SnGeSiO6 (P2)
functional: SevenNet-0 (machine-learned potential)
remark: without LO-TO splitting
highest Γ-point phonon frequency: 1063 cm⁻¹

AsGa2P (P-4m2)
functional: PBE
remark: without LO-TO splitting
highest Γ-point phonon frequency: 347 cm⁻¹

hexagonal CW
functional: PBE
remark: without LO-TO splitting
highest Γ-point phonon frequency: 609 cm⁻¹

In2GaAl3N6 (Cm)
functional: SevenNet-0 (machine-learned potential)
remark: without LO-TO splitting
highest Γ-point phonon frequency: 696 cm⁻¹

C5Hf4Ta (I4/mmm)
functional: MACE-MPA-0 (machine-learned potential)
remark: without LO-TO splitting
highest Γ-point phonon frequency: 639 cm⁻¹

InN2Y (P3m1), lattice parameters set to ScInN2 values
functional: PBE
remark: without LO-TO splitting
highest Γ-point phonon frequency: 593 cm⁻¹

BaPbSn2O6 (P4/mmm)
functional: LDA
remark: without LO-TO splitting
highest Γ-point phonon frequency: 743 cm⁻¹

Cr3PSn (P-421m)
functional: MACE-MPA-0 (machine-learned potential)
remark: without LO-TO splitting
highest Γ-point phonon frequency: 345 cm⁻¹

GeO4Sn (Cmmm)
functional: LDA
remark: without LO-TO splitting
highest Γ-point phonon frequency: 794 cm⁻¹

GeSi2 (P-3m1), -1.2% uniaxial strain along [1-100]
functional: Tersoff (force field)
remark: without LO-TO splitting
highest Γ-point phonon frequency: 521 cm⁻¹

AlBNSb (P-6m2), on the lattice of AlBNAs
functional: LDA
remark: without LO-TO splitting
highest Γ-point phonon frequency: 1174 cm⁻¹

Mo3TiS5Se3 (P3m1)
functional: GFN1-xTB (tight binding)
remark: doubtful: it relaxed to a cell whose proportions differ from the given one's by over 8%; without LO-TO splitting
highest Γ-point phonon frequency: 389 cm⁻¹

Sn2FeNbO6 (P4/mmm)
functional: MACE-MPA-0 (machine-learned potential)
remark: without LO-TO splitting
highest Γ-point phonon frequency: 624 cm⁻¹

CaHfO6SrTi (F-43m)
functional: PBE
remark: without LO-TO splitting
highest Γ-point phonon frequency: 847 cm⁻¹

4H-CSi (P63mc), uniaxially strained by -2% along [11-20]
functional: GFN1-xTB (tight binding)
remark: without LO-TO splitting
highest Γ-point phonon frequency: 766 cm⁻¹
experiment: unstrained CSi (3-layer polytype, F-43m): highest zone-centre phonon 795 cm⁻¹ (Raman)

O5SnW (Amm2)
functional: PET-OMat-S (machine-learned potential)
remark: without LO-TO splitting
highest Γ-point phonon frequency: 863 cm⁻¹

Na2BaNI (P4/mmm)
functional: PET-OMat-S (machine-learned potential)
remark: without LO-TO splitting
highest Γ-point phonon frequency: 259 cm⁻¹

cubic PdSe2
functional: PBE
remark: without LO-TO splitting
highest Γ-point phonon frequency: 210 cm⁻¹
experiment: PdSe2 (orthorhombic puckered pentagonal layered, Pbca): highest zone-centre phonon 271.5 cm⁻¹ (300 K, Raman)

HgMgSe4Zn2 (Pmm2), -1% (001) biaxial strain
functional: PBE
remark: without LO-TO splitting
highest Γ-point phonon frequency: 298 cm⁻¹

BiInSe3, two-dimensional crystal, -0.8% in-plane biaxial strain
functional: PBE
remark: without LO-TO splitting
highest Γ-point phonon frequency: 192 cm⁻¹

AlAs6Ga5 (Pm)
functional: PET-OMat-S (machine-learned potential)
remark: without LO-TO splitting
highest Γ-point phonon frequency: 349 cm⁻¹

Ga2TeSe, sheet, +1.5% uniaxial strain along a shortest lattice vector
functional: PET-OMat-S+D3(BJ) (machine-learned potential)
remark: without LO-TO splitting
highest Γ-point phonon frequency: 286 cm⁻¹

O3PbZr (Amm2), uniaxially strained by +0.75% along [010]
functional: PET-OMat-S (machine-learned potential)
remark: without LO-TO splitting
highest Γ-point phonon frequency: 526 cm⁻¹

CuPt-ordered GaAlAs2 (R3m), at 1 GPa
functional: GFN1-xTB (tight binding)
remark: without LO-TO splitting
highest Γ-point phonon frequency: 332 cm⁻¹

AgAl (Pm-3m)
functional: MACE-MPA-0 (machine-learned potential)
remark: without LO-TO splitting
highest Γ-point phonon frequency: 155 cm⁻¹

CdAl2Se2Te2 (C2)
functional: PBEsol
remark: without LO-TO splitting
highest Γ-point phonon frequency: 354 cm⁻¹

rock-salt SSc
functional: LDA+SOC
remark: without LO-TO splitting
highest Γ-point phonon frequency: 338 cm⁻¹

GeSeSr3 (P3m1)
functional: MACE-MPA-0 (machine-learned potential)
remark: without LO-TO splitting
highest Γ-point phonon frequency: 180 cm⁻¹

In2Al5As5Sb2 (Cm), on the lattice of Ga2Al5As5Sb2
functional: PET-OMAD-S (machine-learned potential)
remark: without LO-TO splitting
highest Γ-point phonon frequency: 385 cm⁻¹

Br6GeZn, two-dimensional crystal
functional: LDA
remark: without LO-TO splitting
highest Γ-point phonon frequency: 271 cm⁻¹

AlB2-type VB2 (P6/mmm)
functional: PBE
remark: without LO-TO splitting
highest Γ-point phonon frequency: 922 cm⁻¹

SeTeZn2 (R3m), -2% (0001) biaxial strain
functional: PET-MAD-S 1.6 (machine-learned potential)
remark: without LO-TO splitting
highest Γ-point phonon frequency: 213 cm⁻¹